Calculated properties

As measured, unstrained Hf3N4 (I-43d) has a band gap of 1.8 eV (at an unstated temperature, by x-ray absorption and emission). According to DFT-HSE06, monoclinic Hf3N4 [C2/m] (-2.25% biaxial strain parallel to (001), zero out-of-plane strain) has a calculated minimum direct band gap of 1.767 eV.
Experimentally, PbCl2 (orthorhombic, Pnma) at ambient pressure has a band gap of 4.88 eV (298 K). At the DFT-PBEsol level, cotunnite (PbCl2) (under 8 GPa) shows a calculated bandgap of 3.30 eV.
According to DFT-r2SCAN, HfTaPt10 [C2/m] (-3% biaxial strain in the (001) plane) (remark: without LO-TO splitting) has a highest-frequency Γ mode without LO–TO splitting of 198 cm^-1.
At the DFT-PBEsol level, tetragonal Cu2SrGeSi [I4mm] shows an atomic volume of 17.4 Å3/atom.